Simulation summary

| Formula | Space group | System | Functional | Remark | Result | experimental value |
|---|---|---|---|---|---|---|
| tetragonal Fe₂B | - | - | DFT (PBEsol) | - | electronic density of states near the Fermi level (within about 0.4 eV) 0.875 states/eV per atom; spin polarization near E_F -4.74 %; largest local spin magnetic moment μ_spin 1.693 Bohr magnetons | ordered moment = 1.9 μB (tetragonal CuAl2-type, for Fe) |
| La2Ga2Sn | P4/mbm | - | DFT (PBEsol) | - | electronic density of states near the Fermi level (within about 0.4 eV) 0.619 states/eV per atom | - |
| Nb5Te4 | I4/m | Na substituting for Nb (12-fold site), 1 in 15 | r2SCAN+SOC | - | electronic density of states near the Fermi level (within about 0.4 eV) 0.621 states/eV per atom | - |
| tetragonal Hf₄Mn | I4/m | - | r2SCAN+SOC | - | electronic density of states near the Fermi level (within about 0.4 eV) 0.907 states/eV per atom | - |
| monoclinic Co₄Si₅ | P2₁/m | substitutional manganese on the cobalt site (site 2 of 4), 1 in every 16 substituted | r2SCAN meta-GGA | - | electronic density of states near the Fermi level (within about 0.4 eV) 0.357 states/eV per atom; spin polarization near E_F -8.95 %; net magnetic moment of the simulation cell (spin only) 1.26 Bohr magnetons; largest local spin magnetic moment μ_spin 1.565 Bohr magnetons | - |
| PtTa2Te3Se3 | Cm | - | HSE06 hybrid DFT | - | electronic density of states near the Fermi level (within about 0.4 eV) 0.160 states/eV per atom | - |
| tetragonal Mg₆YTi | P4/mmm | substitutional scandium on the yttrium site, 1 in every 4 substituted | WC | - | electronic density of states near the Fermi level (within about 0.4 eV) 0.825 states/eV per atom; spin polarization near E_F 2.25 %; net magnetic moment of the simulation cell (spin only) 7.55 Bohr magnetons; largest local spin magnetic moment μ_spin 1.223 Bohr magnetons | - |
| GeSiC | P1 | Sb substituting for Ge (site 3 of 4), 1 in 8 | r2SCAN+SOC | - | electronic density of states near the Fermi level (within about 0.4 eV) 0.152 states/eV per atom | - |
| cubic PdIn | Pm-3m | substitutional antimony on the palladium site, 1 in every 16 substituted | r2SCAN meta-GGA | - | electronic density of states near the Fermi level (within about 0.4 eV) 0.317 states/eV per atom | - |
| HfZrTa2Ge2 | I4mm | - | HSE06 hybrid DFT | - | electronic density of states near the Fermi level (within about 0.4 eV) 0.355 states/eV per atom | - |
| tetragonal Cu₃Al | I4/mmm | substitutional palladium on the copper site (site 2 of 2), 6.67% Pd-doped | HSE06 hybrid DFT | - | electronic density of states near the Fermi level (within about 0.4 eV) 0.245 states/eV per atom | - |
| monoclinic La₄SbAs₂Te | P2/m | neutral antimony vacancy, 32-atom supercell | MVS | - | electronic density of states near the Fermi level (within about 0.4 eV) 0.412 states/eV per atom | - |
| Ba6Mg2In | Fmmm | neutral Ba vacancy (next to 9 Ba, 1 In and 3 Mg), 27-atom cell | DFT (PBEsol) | - | electronic density of states near the Fermi level (within about 0.4 eV) 1.116 states/eV per atom | - |
| rhombohedral Hf₂ZrVN₄ | R3m | substitutional tantalum on the hafnium site (site 2 of 2), 1 in every 8 substituted | r2SCAN meta-GGA | doubtful: the cells may differ in a second way, such as a distortion that only some of them made, so their differences needn't come from the stated change | electronic density of states near the Fermi level (within about 0.4 eV) 0.354 states/eV per atom | - |
| monoclinic Sn₂GeSi | Cm | neutral tin vacancy (next to 3 Ge and 1 Sn), 24-atom supercell | HISS | - | electronic density of states near the Fermi level (within about 0.4 eV) 0.133 states/eV per atom | - |
| FePtNi2 | I4/mmm | neutral Ni vacancy (site 2 of 2), 48-atom cell | DFT (PBEsol) | - | electronic density of states near the Fermi level (within about 0.4 eV) 0.906 states/eV per atom; spin polarization near E_F -48.60 %; net magnetic moment of the simulation cell (spin only) 56.32 Bohr magnetons; largest local spin magnetic moment μ_spin 3.062 Bohr magnetons | - |
| triclinic Hf₃Sn₂Se₅Te₅ | P1 | neutral tellurium vacancy (site 3 of 5), 30-atom supercell | rVV10 | - | electronic density of states near the Fermi level (within about 0.4 eV) 0.282 states/eV per atom | - |
| CsCl-type RhIn | - | - | DFT (PBEsol) | - | electronic density of states near the Fermi level (within about 0.4 eV) 0.473 states/eV per atom | - |
| orthorhombic Ta₂Si | Pnma | neutral silicon vacancy, 24-atom supercell | AM05 | - | electronic density of states near the Fermi level (within about 0.4 eV) 0.450 states/eV per atom | - |
| trigonal Zr₅Te₆ | P-3m1 | substitutional niobium on the zirconium site (site 1 of 4), 1 in every 15 substituted | WC | - | electronic density of states near the Fermi level (within about 0.4 eV) 0.669 states/eV per atom | - |
| trigonal CdSb₂ | P-3m1 | substitutional phosphorus on the antimony site, 1 in every 18 substituted | HSE06 hybrid DFT | - | electronic density of states near the Fermi level (within about 0.4 eV) 0.364 states/eV per atom | - |
| Ti2W7 | P-3m1 | - | HISS | - | electronic density of states near the Fermi level (within about 0.4 eV) 0.561 states/eV per atom | - |
| rhombohedral Mo₂CoNiSi₂ | R3m | substitutional zinc on the silicon site (4-fold site), 1 in every 8 substituted | r2SCAN+rVV10+SOC | - | electronic density of states near the Fermi level (within about 0.4 eV) 1.075 states/eV per atom | - |
| tetragonal Y₂ZrSb₃ | I4/mmm | substitutional bismuth on the antimony site (next to 2 Y and 4 Zr), 1 in every 15 substituted | HSE06 hybrid DFT | - | electronic density of states near the Fermi level (within about 0.4 eV) 0.297 states/eV per atom | - |
| AlB2-type YB₂ | - | - | r2SCAN-L | - | electronic density of states near the Fermi level (within about 0.4 eV) 0.305 states/eV per atom | - |
| Ni3CuAl4 | Pmmm | Ge substituting for Al (next to 8 Ni), 1 in 16 | r2SCAN+SOC | - | electronic density of states near the Fermi level (within about 0.4 eV) 0.321 states/eV per atom | - |
| La2Ru2CGe2 | C2/m | Ca substituting for La, 1 in 8 | DFT (PBEsol) | - | electronic density of states near the Fermi level (within about 0.4 eV) 0.503 states/eV per atom | - |
| Heusler Co₂MnGa | - | substitutional arsenic on the manganese site, 12.5% As-doped | r2SCAN meta-GGA | - | electronic density of states near the Fermi level (within about 0.4 eV) 0.714 states/eV per atom; spin polarization near E_F 2.83 %; net magnetic moment of the simulation cell (spin only) 34.5 Bohr magnetons; largest local spin magnetic moment μ_spin 3.223 Bohr magnetons | - |
| hexagonal LaFe₃Ge₂ | P6₃/mmc | neutral lanthanum antisite on the iron site (7-fold site), 36-atom supercell | r2SCAN+rVV10 | - | electronic density of states near the Fermi level (within about 0.4 eV) 0.617 states/eV per atom; spin polarization near E_F -20.72 %; largest local spin magnetic moment μ_spin 2.822 Bohr magnetons | - |
| tetragonal Pd₅Au₂Cu | I4/mmm | - | HSE06 hybrid DFT | - | electronic density of states near the Fermi level (within about 0.4 eV) 0.559 states/eV per atom | - |
| C14 Laves phase ScTc₂ | - | - | r2SCAN meta-GGA | - | electronic density of states near the Fermi level (within about 0.4 eV) 0.860 states/eV per atom | - |
| L10 AuCu | P4/mmm | substitutional lithium on the gold site, 1 in every 16 substituted | r2SCAN+D3(BJ)+SOC | - | electronic density of states near the Fermi level (within about 0.4 eV) 0.287 states/eV per atom | - |